Formula	Space group	Theory	Remark	E_f [eV per atom]	experiment
cubic dipotassium hexafluoromanganate	-	DFT (PBEsol)	-	-2.71	-
HgZnSe2	R-3m	r2SCAN meta-GGA	doubtful: it includes the strain energy of another functional's geometry	-0.28	-
HfSiO4	Ima2	SCAN	doubtful: it includes the strain energy of another functional's geometry	-3.26	HfSiO4 (I41/amd): formation enthalpy -2050 kJ/mol (powder, 298 K, drop solution calorimetry)
BaSnO2S	P4/mmm	DFT (PBE)	-	-1.59	-
Mg2ZrSnO6	P4/mmm	AM05	-	-2.03	-
ReNiSb	F-43m	RPBE	-	0.79	-
BiScO3 (bismuth scandium oxide)	R3c	DFT (PBEsol)	-	-2.43	-
HfTa3O8	P4/mmm	MACE-MPA-0 (machine-learned potential)	-	-2.81	-